Calculated properties

formula; symmetry; system; functional; remark; result; experiment
CaTa4O11; P6322; V substituting for Ta (site 2 of 2), 1 in 8; r²SCAN0; -; "calculated widest gap near the Fermi level 4.723 eV; calculated gap between filled and empty levels 4.723 eV"; undoped CaTa4O11 (P6322): band gap = 4.4 eV (powder)
copper diselenide (CuSe2); -; thin (10-10)-oriented layer, thickness of about 10 Å, with substitution of the outermost Se by S; r2SCAN; -; density of states within about 0.2 eV of the Fermi level 0.518 states/eV per atom; -
ditantalum silicide (Ta2Si); No. 140; -; optB86b-vdW; -; density of states within about 0.4 eV of the Fermi level 0.595 states/eV per atom; -
ScRhSi3(100); No. 65; d_slab = 7.8 Å; HSE12s; -; work function 4.7 eV; -
KAl2NbO6(001); No. 15; d_slab = 5.7 Å; HSE06; -; calculated band gap 5.5 eV; -
Cs2ScAgF6; Fm-3m; (110) surface, 9.5 Å film; HSE06; -; surface energy 0.3 J/m2; -
Ti4Ru8SnGe3; No. 221; -; HSE06; -; calculated band gap 0.8 eV; -
Ti2MoSi2; No. 127; -; r2SCAN; -; "lattice constant a 6.513 Å; lattice constant c 3.476 Å"; -
CaMnFeSi2; No. 119; -; HSE06; doubtful: the cell isn't fully relaxed; "elastic constant C13 43.04 GPa; elastic constant C33 151.7 GPa; elastic constant C44 57.71 GPa; largest spin moment on one atom 4.004 μB; Poisson's ratio (Hill average) 0.207"; -
NiCu6Zn; No. 123; Li-on-Cu substitution (site 1 of 2), 1/24 substitution; r²SCAN+rVV10+SOC; -; density of states within about 0.4 eV of the Fermi level 0.347 states/eV per atom; -
MoSn2; No. 140; neutral Mo vacancy, calculated in a cell of 24 atoms; MS-B86bl; -; density of states within about 0.4 eV of the Fermi level 0.581 states/eV per atom; -
Fe4Co3Ni9; No. 115; -; mBEEF; doubtful: it includes the strain energy of another functional's geometry; energy of formation -0.1 eV/atom; -
K3ZnF6; I4/m; Cs substituting for K (8-fold site), 1 in 9; PET-MAD-S 1.6 (machine-learned potential); -; substitution energy 0.0 eV; -
MoGeSi(110); No. 123; d_slab = 4.6 Å; PET-OMat-S (machine-learned potential); -; surface energy 1.7 J/m2; -
Sr2Ca2Bi2S(100); No. 139; d_slab = 7.8 Å; HSE06; doubtful: it includes the strain energy of another functional's geometry; surface energy 0.7 J/m2; -
Cd4HgSeTe4; Cm; (010) surface, 4.5 Å film; HSE06; -; calculated smallest direct gap 2.561 eV; -